Simulation summary

Formula; Space group; Case; Theory; Remark; Result; measured
SnSiGe2; Cm, #8; -1% strain applied along the [100] axis; LDA; -; atomic volume 23.9 Å3/atom; -
NbSSe; P-6m2, #187; (0001)-plane biaxial strain: -1.5%; PBE+D3(BJ); -; perpendicular strain ε⊥ along the (0001) normal 0.636 %; -
cubic lead hafnate; -; -; PBEsol; -; calculated minimum direct band gap 2.359 eV; PbHfO3 (perovskite, Pbam): band gap = 3.4 eV (optical measurement)
GaBAsSb; P3m1; -; SevenNet-l3i5 (machine-learned potential); without LO-TO splitting; highest-frequency Γ mode without LO–TO splitting 661 cm^-1; -
InGaPAs; P3m1, #156; -; PBE+SOC; doubtful: it includes the strain energy of another functional's geometry; ΔEf -0.26 eV atom⁻¹; -
SrAl2PbO6; P4/mmm, #123; -; MACE-MPA-0 (machine-learned potential); -; atomic volume 11.3 Å3/atom; -
WMo3Se8; P-6m2; -0.5% uniaxial strain along [1-100]; PBE+D3(BJ); -; "a 3.266 Å; lattice parameter c 25.51 Å; mass density 7.751 g/cm³; nearest-neighbor distance averaged over all atoms 2.524 Å; distance from tungsten to the closest atom in its first coordination shell 2.530 Å; longest W–X distance (X = first-shell neighbor) 2.534 Å"; -
In4AlP5; R3m; -; GFN1-xTB (tight binding); -; "Hill-averaged shear modulus GH 26.41 GPa; E_Hill 70.08 GPa; C11 105.8 GPa; C12 50.81 GPa; C13 44.27 GPa; C33 117.3 GPa"; -
V2CN; P4/mmm, #123; -; PBEsol; -; "DOS within ~0.2 eV of EF 0.629 states/eV per atom; mean Fermi velocity ⟨vF⟩ 4.692 10⁵ m/s"; -
CuGaTe2; R3m; -; PBE; -; atomic volume 29.4 Å3/atom; -
MgY2NiLi; Cmmm; -; PET-OMat-S (machine-learned potential); -; atomic volume 23.1 Å3/atom; -
In2BAl3N6; Cm, #8; -; PBEsol; -; atomic volume 11.2 Å3/atom; -
Ge3Si3N8; Cc, #9; (001)-plane biaxial strain: +1.2%; PET-OMAD-S (machine-learned potential); -; "ΔE vs. the undeformed cell 4.051 meV per atom; mean in-plane stress (negative in compression) 4.703 GPa"; -
GaAl2N3; Cm, #8; -1.2% strain applied along the [100] axis; PBE+D3(BJ); -; calculated energy band gap 3.29 eV; GaAl2N3 (alloy, P63mc): band gap = 4.87 eV (film, optical transmittance and reflectance)
Co2PF; R-3m, #166; at 2 GPa; PET-OMAD-S (machine-learned potential); -; atomic volume 9.9 Å3/atom; -
TiNbN2; C2/m; -0.75% uniaxial strain along [010]; vdW-DF-cx; -; DOS within ~0.2 eV of EF 0.421 states/eV per atom; -